Simulation summary

GeBiSbSe4 (R3m) was studied in r2SCAN+rVV10, where its calculated band-gap energy equals 0.31 eV.

A thin film exposing the (100) face of TaGa3 (thickness ~10 Å, Pd replacing the outermost Ga atoms) was studied in revPBE, where its calculated band-gap energy equals 0.00 eV.

The (10-11) surface of CaAl2Si2-type BaCd2As2 (P-3m1) (7.1 Å film) was studied in DFT-HSE06, where its calculated band-gap energy equals 1.39 eV. In the lab, bulk BaCd2As2 (P-3m1) shows a band gap of 0.73 eV (powder, photoluminescence).

Within DFT-PBE, YCuAs2 (P4/nmm) is found to have a calculated band-gap energy of 0.00 eV.

NbCoPb (F-43m) was studied in DFT-PBE, where its calculated band-gap energy equals 0.95 eV.

Within DFT (LDA), PdPt5Ge3 (010) (Amm2) (11.8 Å thick) is found to have a calculated band-gap energy of 0.00 eV.

Within PBE+rVV10L, a free-standing 2D crystal of ordered Hf0.5Zr0.5S2 (C2/m) (1L nanosheet) is found to have a calculated band-gap energy of 1.09 eV.

Within HSE06@PBE, InGaS3 (Cm) is found to have a calculated band-gap energy of 1.91 eV. Experimentally, InGaS3 (P61) has a band gap of 2.73 eV (imaging spectroscopic ellipsometry).

Within r2SCAN+rVV10, Ta3MoO6 (R3) is found to have a calculated band-gap energy of 0.00 eV.

Within DFT-r2SCAN, NiAuSn8 (010) (C222) (17.1 Å thick) is found to have a calculated band-gap energy of 0.00 eV.

SrPbHf2O6 (100) (I-42m) (5.7 Å thick) was studied in WC, where its calculated band-gap energy equals 3.81 eV.

Within DFT-r2SCAN, ordered AgBr0.5Cl0.5 (P-4m2) is found to have a calculated band-gap energy of 1.58 eV.

Within LAK, YTaO4 (P21) is found to have a calculated band-gap energy of 3.80 eV. In the lab, YTaO4 (phase not stated) shows an optical gap of 5.1 eV (absorbance spectrum).

SnBiSbTe4 (R3m) was studied in SCAN, where its calculated band-gap energy equals 0.24 eV.

ordered MoAs0.5P0.5 (100) (Pmn21) (4.9 Å thick) was studied in DFT-PBEsol, where its calculated band-gap energy equals 0.00 eV.

Within DFT (LDA), wurtzite BP (P63mc) is found to have a calculated band-gap energy of 0.95 eV. Experimentally, BP (F-43m) has a band gap of 2.0 eV (298 K).

Within HSE06@PBE, Ga2AsN (010) (Cm) (10.7 Å thick) is found to have a calculated band-gap energy of 2.07 eV.

Within HSE06@PBE, the (11-20) surface of Ga2PAs (P3m1) (5.9 Å film) is found to have a calculated band-gap energy of 1.52 eV. Measurements on bulk GaP0.5As0.5 (alloy, F-43m) find a band gap of 2.05 eV.

A free-standing 2D crystal of ZrSnS4 (P2/m) (2L) was studied in DFT-HSE06, where its calculated band-gap energy equals 1.08 eV.

Within HSE06@PBE, ordered ZnTe0.75Se0.25 (P-43m) is found to have a calculated band-gap energy of 1.97 eV.

Within GW (G0W0 from PBE), GaAlO3 (R3c) is found to have a calculated band-gap energy of 6.16 eV. Experiment gives GaAlO3 (alloy, R-3c) a band gap of 6.45 eV (film, XPS energy-loss onset).

The (100) surface of TaNb3S8 (Cmmm) (4.2 Å film) was studied in DFT-PBEsol, where its calculated band-gap energy equals 0.00 eV.

Within DFT-r2SCAN, a free-standing 2D crystal of CdGeSe2 (R3m) (4L) is found to have a calculated band-gap energy of 0.00 eV.

Within DFT-HSE06, MgZn2S3 (P3m1) is found to have a calculated band-gap energy of 3.61 eV.

Within DFT-r2SCAN, NaCuSe (100) (P4/nmm) (6.0 Å thick) is found to have a calculated band-gap energy of 0.68 eV.

Within DFT-HSE06, the (111) surface of ceria (CeO2) (Fm-3m) (9.3 Å film) is found to have a calculated band-gap energy of 3.55 eV. Measurements on bulk CeO2 (Fm-3m) find a band gap of 3.15 eV.

Ag4Pb2HfSnSe8 (C2) was studied in DFT-PBE, where its calculated band-gap energy equals 0.69 eV.

A free-standing 2D crystal of ordered Zr0.5Ti0.5Se2 (P2/m) (3L) was studied in vdW-DF-cx, where its calculated band-gap energy equals 0.00 eV.

Cu3Au-type HfRh3 was studied in WC, where its calculated band-gap energy equals 0.00 eV. In the lab, it shows a band gap of 0 eV (Cu3Au type, a metal, no gap).

GaP (0001) (R-3m) (19.3 Å thick) was studied in PBE+D3, where its calculated band-gap energy equals 0.00 eV. In the lab, bulk GaP (F-43m) shows a band gap of 2.26 eV (300 K).

CoPt2NiSi2 (11-20) (R3m) (3.8 Å thick) was studied in DFT-PBEsol, where its calculated band-gap energy equals 0.00 eV.

Within HSE06@PBE, orthorhombic ZnGeN2 (Pna21) is found to have a calculated band-gap energy of 2.93 eV. Measurements on it find a band gap of 3.3 eV (orthorhombic, direct).